Computed values

* reidite (O₄SiZr) (I4₁/a, tetragonal), +1.6% biaxial strain in the (001) plane: PET-OMAD-S+D3(BJ) (machine-learned potential) (remark: without LO-TO splitting) highest zone-center phonon 852 cm-1 [experimental value: unstrained O4SiZr (I41/a): highest zone-centre phonon 887 cm⁻¹ (298 K, Raman)]
* cubic Cu₅La (F4̄3m, cubic): PBEsol Drude plasma energy (mean over directions) 3.739 eV, resistivity times mean free path, ρλ (mean over directions) 17.07 10⁻¹⁶ Ω m², Poisson's ratio (Hill average) 0.371, longitudinal speed of sound in a polycrystal 4.290 km/s, transverse speed of sound in a polycrystal 1.946 km/s, elastic Debye temperature 266.0 K [experimental value: Cu5La (Haucke compound, P6/mmm): Debye temperature 258.9 K (polycrystal, calorimetric, low-temperature calorimetry)]
* monoclinic ordered Hf₀.₅Zr₀.₅Mg₅ (C2/m, monoclinic): HSE06 formation energy 0.08 eV/atom
* tetragonal Al₂CdSe₄ (I4̄2m, tetragonal), on the lattice of CuAl2Se4: PBEsol computed smallest direct gap 1.894 eV [experimental value: unstrained Al2CdSe4 (I-4): band gap 3.08 eV (13 K, optical energy gap)]
* orthorhombic AgBi₂In₂Pd (F222, orthorhombic): LDA density of states within about 0.2 eV of the Fermi level 0.432 states/eV per atom
* CuAu-type In₀.₅Ga₀.₅P: HSE06 computed smallest direct gap 1.800 eV [experimental value: In0.5Ga0.5P (alloy, F-43m): band gap 1.9 eV (298 K, direct, random alloy (disordered Ga/In))]
* orthorhombic AgIn₂Ir (Pmmm, orthorhombic): HSE06 density of states within about 0.2 eV of the Fermi level 0.283 states/eV per atom, mean Fermi velocity 9.117 10⁵ m/s
* orthorhombic AgNiY₂ (Amm2, orthorhombic): PBEsol lowest optical phonon at the zone centre (negative if imaginary) 99.89 cm⁻¹